Calculated properties

Experiment gives NiS (hexagonal NiAs-type, low-temperature phase, P63/mmc) a band gap of 0.15 eV (single crystal, optical reflectivity). nickel(II) sulfide (NiS) in #225 was studied in HSEsol, where its calculated electronic band gap equals 0.0 eV.
Ba2ZrTiO6 in #225 (started as R3m) was studied in SevenNet-0 (machine-learned potential), where its V/N equals 14 Å^3/atom.